| crystal | symmetry | system | functional | remark | conduction band minimum below the vacuum level [eV] | measured |
|---|---|---|---|---|---|---|
| Te2Se | P63mc, no. 186 | nanosheet, 4-layer slab | HSE06+D3(BJ) | doubtful | 5.91 | - |
| KNaMoO2F4 (100) | P4/nmm, no. 129 | 9.0 Å slab | DFT-PBEsol | - | 5.26 | - |
| zinc-blende AlAs | F-43m | (110) surface, 12.1 Å film | PBEsol+D3(BJ) | - | 4.36 | AlAs (zincblende, F-43m): electron affinity = 3.51 eV (298 K) |
| SrCuSb (11-20) | P63/mmc, no. 194 | 8.9 Å slab | DFT-PBEsol | - | 2.92 | - |
| ZnAlPS (11-20) | R3m, no. 160 | 13.4 Å slab | HISS | - | 3.71 | - |
| Ba3MoO6 (010) | C2/m, no. 12 | 12.1 Å slab | BEEF-vdW | doubtful: the cells may differ in a second way, such as a distortion that only some of them made, so their differences needn't come from the stated change | 2.68 | - |
| Hf2Se3Te | Pm | sheet, 1 layer | rVV10 | - | 4.99 | - |
| α-BaCu2S2 (001) | - | 15.3 Å slab | DFT (LDA) | - | 2.18 | - |
| BaSrZn2SiSn | P3m1 | (11-20) surface, 8.9 Å film | DFT-PBEsol | - | 3.10 | - |
| SnS (100) | I4/m, no. 87 | 5.5 Å slab | WC | - | 3.76 | SnS (orthorhombic (GeS-type, Pnma)): electron affinity = 3.78 eV ((100) face, photoemission plus optical absorption) |
| Mg2C3 | Pnnm | (100) surface, 7.9 Å film | DFT-PBEsol | - | 3.95 | - |
| NaSO4 (001) | P-1, no. 2 | 17.3 Å slab | r²SCAN+D3(BJ) | - | 3.15 | - |
| Pt3TeS4Se | - | neutral S vacancy (site 2 of 2) in a sheet, 36-atom cell | DFT-r2SCAN | doubtful | 4.36 | - |
| GaTaO4 (100) | C2/m, no. 12 | 18.0 Å slab | DFT-r2SCAN | - | 2.68 | - |
| Ca2PbBr6 | P-31m | (10-10) surface, 12.6 Å film | DFT-r2SCAN | - | 2.54 | - |
| NaSrBi | - | (10-10) film, about 7 Å thick (on the ordered crystal's own axes), with Ba for the outermost Sr | DFT-r2SCAN | - | 2.16 | - |
| Rb2PdF3Cl (110) | Amm2, no. 38 | 7.1 Å slab | vdW-DF3-opt1 | - | 3.17 | - |
| Sr2GeO4 | P21/m | (100) surface, 10.8 Å film | DFT-HSE06 | - | 2.05 | - |
| LaTl5Te4 (010) | C2/m, no. 12 | 4.6 Å slab | DFT-r2SCAN | - | 3.17 | - |
| KCuO2 | Cmcm | (100) surface, 4.5 Å film | HSEsol | - | 1.57 | - |
| HgGeSe (010) | P21/m, no. 11 | 7.9 Å slab | DFT (LDA) | - | 4.25 | - |
| Pb3SeTe2 (010) | Pmmn, no. 59 | 9.5 Å slab | DFT-r2SCAN | - | 3.62 | - |
| CrSbSe (001) | P213, no. 198 | 12.6 Å slab | DFT-HSE06 | - | 4.59 | - |
| In3GaSe3S | Pm, no. 6 | nanosheet, 1L nanosheet | r²SCAN+D4 | doubtful | 4.09 | - |